First-principles data

r²SCAN run on Fe2GaSi in Pm-3m, no. 221 finished: rigidity modulus = 126 GPa, Young's modulus of elasticity = 320 GPa, Poisson's ratio ν = 0.28, crystal density = 8.00 g/cm3, bulk modulus = 237 GPa, universal anisotropy index A^U = 0.14
r²SCAN run on Y5GaS4 in I4/m, no. 87 finished: ΔHf = -2.0 eV atom⁻¹
r2SCAN+U run on Ba2V3F12 in P-1, no. 2 finished: rigidity modulus = 26.2 GPa, Young's modulus of elasticity = 68.2 GPa, Poisson's ratio ν = 0.30, crystal density = 4.65 g/cm3, bulk modulus = 54.1 GPa, universal anisotropy index A^U = 0.78
r²SCAN run on PrCdAsO in P4/nmm, no. 129 finished: basal-plane hole effective mass = 0.34 m_e, hole eff. mass (c direction) = 1.8 m_e
r²SCAN run on Nb2Cu2GeSi in P4mm, no. 99 finished: colour parameter L* = 76, a* value = 4, yellowness (b*) = -1, CIELAB chroma = 4
r²SCAN run on Ir7Zn5B3 in Pmma, no. 51 (remark: metallic, and in good metals electrons carry most of the heat) finished: bulk/shear modulus ratio = 2.55, speed of sound (longitudinal) = 4.92 km/s, transverse sound velocity = 2.50 km/s, Debye velocity = 2.80 km/s, θ_Debye = 360 K, glass limit of κ_lat = 1.0 W/m-K
r2SCAN+rVV10 run on Cs4NaPa3Se8 in R-3m, no. 166 finished: me* = 1.10 m_e
r²SCAN run on BaCa2LaAg4 in R-3m, no. 166 finished: volume = 28 Å³ per atom
r2SCAN+rVV10 run on AuSe3 in Pnma, no. 62 finished: N(EF) with SOC = 0.43 per eV per atom
r2SCAN+rVV10 run on cesium tetrabromopalladate (Cs2PdBr4) in P4/mmm, no. 123 finished: me* = 1.10 m_e
r2SCAN+rVV10 run on Cs2CdHfS4 in Fddd, no. 70 finished: magnitude of the S quadrupole coupling constant = 11.8 MHz, highest zero-field quadrupole resonance frequency of the S nuclei = 5.91 MHz
r²SCAN run on La2CrN4 in Pnma finished: electric field gradient Vzz at Cr = 2.42 ×10²¹ V/m², Cr-site field-gradient asymmetry parameter = 0.93, magnitude of the Cr quadrupole coupling constant = 8.77 MHz, highest zero-field quadrupole resonance frequency of the Cr nuclei = 4.98 MHz
r²SCAN run on Gd4Co3Ga16 in P4/mmm finished: mean Bader atomic volume of gadolinium = 17.0 Å³, mean Bader atomic volume of cobalt = 14.4 Å³, mean Bader atomic volume of gallium = 17.9 Å³
HSE06 run on Rb2Ni2TeO6 in C2/m, no. 12 finished: size of the largest magnetic moment inside any nickel atomic sphere = 1.72 μB
r²SCAN run on gadolinium orthoaluminate (GdAlO3) in Imma, no. 74 finished: occupation n_2p per O atom = 5.0, oxygen 2p band centre (filled states only, valence band top at zero) = -2.21 eV
r²SCAN run on Ti4GaSiC2 in P-6m2 finished: small-sphere absorption in water over the 400–700 nm range = 14 μm²/μm³, small-sphere absorption in water over the 700–1350 nm range = 4.9 μm²/μm³
r²SCAN run on tricalcium divanadate (Ca3V2O8) in R-3m, no. 166 finished: E_hull = 2 meV per atom, cohesive energy per atom = 6.02 eV atom⁻¹, crystal density = 3.51 g/cm3; vs experiment: Ca3V2O8 (R3c): density 3.177 g/cm³ (X-ray density)
r2SCAN+rVV10 run on Rb4Np3S10 in I4/mmm, no. 139 finished: net magnetic moment μ = 0.3 μB/atom
r²SCAN run on Zr6MnP2 in P-62m, no. 189 finished: net magnetic moment μ = 0.0 μB/atom
r²SCAN run on Sc2IrCu in P4/mmm finished: volume = 17 Å³ per atom
r²SCAN run on Y5Pt2Au2 in Cmce finished: ħω_p (intraband, unscreened) = 2.09 eV, lowest unscreened intraband plasma energy over electric-field directions = 1.84 eV, lowest plasmon frequency = 11.95 eV, −ε1/ε2 at 633 nm = 0.35, opaque-surface solar absorptance α_sol = 41 %, T_vis of a 10 nm film = 31 %
r²SCAN run on YGa2Al2 in I4/mmm, no. 139 finished: shortest Ga–Ga bond length = 2.43 Å, first-neighbor distance r(Ga–Al) = 2.58 Å, first-neighbor distance r(Y–Ga) = 3.16 Å
r2SCAN shifted to the HSE06 gap run on RbKCdO2 in I4mm, no. 107 finished: n∞ = 1.79, optical permittivity ε_opt = 3.20, refractive index n (λ = 589 nm) = 1.85, birefringence in the long-wavelength limit = 0.280, birefringence (λ = 589 nm) = 0.329, reciprocal dispersive power = 16
r2SCAN+rVV10 run on Tl2Ca(SeO3)2 in C2/m, no. 12 finished: electric field gradient Vzz at Tl = 12.5 ×10²¹ V/m², Tl-site field-gradient asymmetry parameter = 0.89, electric field gradient Vzz at Ca = 2.47 ×10²¹ V/m², Ca-site field-gradient asymmetry parameter = 0.16, magnitude of the Ca quadrupole coupling constant = 2.43 MHz, highest zero-field quadrupole resonance frequency of the Ca nuclei = 0.520 MHz
r2SCAN+rVV10 run on Ba3La2YTe6 in C2/m, no. 12 (remark: metallic, and in good metals electrons carry most of the heat) finished: bulk/shear modulus ratio = 1.86, speed of sound (longitudinal) = 3.68 km/s, transverse sound velocity = 2.06 km/s, Debye velocity = 2.29 km/s, θ_Debye = 206 K, glass limit of κ_lat = 0.39 W/m-K
r2SCAN+rVV10 run on RbEu2Cl6 in P-31m, no. 162 finished: saturation magnetisation μ_0M_s = 0.50 T, spin polarization P at the Fermi energy = 100 %
r²SCAN run on Cu2Sn in P4/nmm, no. 129 finished: stiffness coefficient c11 = 139 GPa, stiffness coefficient c12 = 74.8 GPa, stiffness coefficient c13 = 84.0 GPa, stiffness coefficient c33 = 191 GPa, stiffness coefficient c44 = 37.5 GPa, stiffness coefficient c66 = 43.4 GPa
r²SCAN run on NbPd6Au in P4/mmm, no. 123 finished: electric field gradient Vzz at Nb = -1.23 ×10²¹ V/m², Nb-site field-gradient asymmetry parameter = 0.00, magnitude of the Nb quadrupole coupling constant = 9.51 MHz, highest zero-field quadrupole resonance frequency of the Nb nuclei = 1.59 MHz
r2SCAN+rVV10 run on Ta2NbMoS8 in Pmm2, no. 25 (remark: metallic, and in good metals electrons carry most of the heat) finished: bulk/shear modulus ratio = 1.75, speed of sound (longitudinal) = 4.08 km/s, transverse sound velocity = 2.32 km/s, Debye velocity = 2.58 km/s, θ_Debye = 286 K, glass limit of κ_lat = 0.67 W/m-K
r²SCAN run on SrZrTeO6 in P-31c, no. 163 finished: magnitude of the Zr quadrupole coupling constant = 36.1 MHz, highest zero-field quadrupole resonance frequency of the Zr nuclei = 10.8 MHz, electric field gradient Vzz at Te = 0.82 ×10²¹ V/m², Te-site field-gradient asymmetry parameter = 0.00, electric field gradient Vzz at O = 9.86 ×10²¹ V/m², O-site field-gradient asymmetry parameter = 0.16
r²SCAN run on K2BeSi4O10 in P21/c, no. 14 finished: n-type DOS effective mass = 0.53 m_e, conduction band effective density of states Nc at 300 K = 9.6e+18 per cm³, E_CB2 − E_CB1 = 0.65 eV, valence-band hole effective mass = 23 m_e, DOS effective mass m*_DOS (holes) = 19 m_e, effective density of states at the valence band edge at 300 K = 2e+21 per cm³
HSE06 run on KSrPS4 in Pnma, no. 62 finished: calculated bandgap = 3.7 eV; vs experiment: band gap 3.92 eV (orthorhombic, TlEuPS4 type, powder, 300 K, UV-vis diffuse reflectance)